DFT results

formula & symmetry & system & method & remark & result & experimental value \\
\hline
CeFe₂Al₃ & P6/mmm, no. 191 & - & PET-OMat-S (machine-learned potential) & - & formation energy per atom -0.31 eV/atom & - \\
carbon diselenide & P4₂/mnm, no. 136 & under an applied pressure of 2 GPa & HSE06 & - & calculated direct band gap 2.438 eV & - \\
Nb₂W₄C₃N₃ & P3m1, no. 156 & - & r2SCAN & - & formation energy per atom -0.46 eV/atom & - \\
RbTiBr₃ & P6₃/mmc, no. 194 & - & OFR2 & - & DOS near EF (about ±0.2 eV) 0.545 states/eV per atom; spin polarization P close to the Fermi level 80.61 % & - \\
ordered HfSn₀.₅Si₀.₅O₄ & P2/m, no. 10 & - & optB88-vdW & - & calculated direct band gap 2.209 eV & - \\
SO3 & P-421c & - & TPSSh & - & strong-absorption onset (α = 10 μm⁻¹) 7.973 eV; reflectance at 589 nm 5.967 %; refractive index at 589 nm 1.647; Im(ñ) at 589 nm 0.000; refractive index at 193 nm 1.861; Im(ñ) at 193 nm 0.000 & - \\
Ti5Pt4Au & P4/mmm & - & PBEsol+DMFT & - & largest lasting magnetic moment of any d shell in the paramagnetic regime 0.332 μB; maximum equal-time d-shell moment 1.666 μB; quasiparticle mass enhancement 1.294 & - \\
PbLi₄P₂ & Cmmm, no. 65 & - & rev-vdW-DF2 & - & mean atomic volume 18.2 Å³ per atom & - \\
LiZrPt₂ & P4/mmm, no. 123 & at the lattice parameters of LiNbPt₂ & LDA & - & DOS near EF (about ±0.2 eV) 0.618 states/eV per atom & - \\
NpPd₅Al₂ & I4/mmm, no. 139 & - & PBEsol & not the ground state & formation energy per atom -0.63 eV/atom & - \\
cyclododecasulfur (elemental sulfur) & - & under an applied pressure of 6 GPa & rev-vdW-DF2 & - & calculated direct band gap 1.566 eV & - \\
FeIrNiAl & Pmmm, no. 47 & - & PBEsol & - & bulk elastic modulus 216 GPa & - \\
C₂₈H₂₀F₄N₆ & P2₁/m, no. 11 & under an applied pressure of 1.5 GPa & PET-OMAD-S+D3(BJ) (machine-learned potential) & - & lowest ω_opt(Γ) (< 0 if imaginary) 12.81 cm^-1 & - \\
TaRu₃ & I4/mmm, no. 139 & - & r2SCAN & - & ρ 13.75 g/cm^3; average distance from each atom to its closest neighbor 2.735 Å; a-axis length 3.868 Å; unit-cell parameter c 7.817 Å; mean bond length between the Ru site and its 12 nearest neighbours 2.744 Å & - \\
ZrSn₂S₄Se₂ & C2/m, no. 12 & ε_biax = +3% in the (001) plane, all other strains zero & HSE06+D3 & - & calculated direct band gap 1.174 eV; ΔE vs. the undeformed cell 18.74 meV/atom; direction-averaged in-plane stress σip (positive for tension) 3.862 GPa & - \\
UNi2Ge2 & I4/mmm & - & mBEEF & - & mean atomic volume 15.6 Å³ per atom & volume 15.96 Å³/atom (diffraction) \\
LaCuO₃ & Pm3̄m, no. 221 & under an applied pressure of 16 GPa & r²SCAN+SOC & - & calculated Eg 0.00 eV & - \\
BaSe₂Te & P4̄2₁m, no. 113 & - & HSE06 & - & mean atomic volume 30.0 Å³ per atom & - \\
ordered Hf₀.₅Zr₁.₅PbAs & P3m1, no. 156 & - & r²SCAN+rVV10+SOC & - & DOS near EF (about ±0.4 eV) 0.660 states/eV per atom & - \\
Ti₃TaCd₂C₂ & P3m1, no. 156 & at the lattice parameters of Ti₃TaIn₂C₂ & r2SCAN & - & bulk elastic modulus 135 GPa & - \\
Ba₂CuO₂F & R3̄m, no. 166 & - & HSE06 & - & mean atomic volume 21.8 Å³ per atom & - \\
ordered ScW₀.₅Mo₀.₅ & P4mm, no. 99 & - & PBEsol & - & formation energy per atom 0.05 eV/atom & - \\
AuZnInSe₃ & Cm, no. 8 & P1 site ordering, fraction of unlike pairs = 57% & HSE06 & - & calculated Eg 1.50 eV & - \\
Hg₂ZnTe₃ & P3̄m1, no. 164 & - & LDA & - & mean atomic volume 25.3 Å³ per atom & - \\
LiMgPt₃Si & R3m, no. 160 & - & PET-OMAD-S (machine-learned potential) & - & lowest ω_opt(Γ) (< 0 if imaginary) 40.05 cm^-1 & - \\
W₂MoTe₆ & C2/m, no. 12 & - & LDA & doubtful: it includes the strain energy of another functional's geometry & formation energy per atom 0.02 eV/atom & - \\
V₅Ge₃ & P6₃/mcm, no. 193 & [11̄00] axis strained uniaxially by -1% & r2SCAN & doubtful & magnetic moment 0.28 μB/atom & - \\
ordered Ba₀.₅Sr₀.₅Al₂Se₂Te₂ & C222, no. 21 & - & HSE06 & - & strong-absorption onset (α = 10 μm⁻¹) 3.794 eV; reflectance at 589 nm 18.09 %; refractive index at 589 nm 2.480; Im(ñ) at 589 nm 0.000; refractive index at 193 nm 2.237; Im(ñ) at 193 nm 2.093 & - \\
RuIr₃O₈ & Immm, no. 71 & under biaxial strain of -3% in the (100) plane & PBEsol & - & DOS near EF (about ±0.4 eV) 0.442 states/eV per atom; ΔE vs. the undeformed cell 30.56 meV/atom; direction-averaged in-plane stress σip (positive for tension) -16.03 GPa & - \\
Ta2MnOs & P4/mmm & - & PET-OMat-S (machine-learned potential) & - & mean atomic volume 15.3 Å³ per atom & - \\
NiAgCu₂ & P2/m, no. 10 & under biaxial strain of +1% in the (100) plane & HSE12s & - & calculated Eg 0.00 eV & - \\
ordered MoIn₀.₅Ga₀.₅O₄ & Imm2, no. 44 & - & WC & - & magnetic moment 0.15 μB/atom & - \\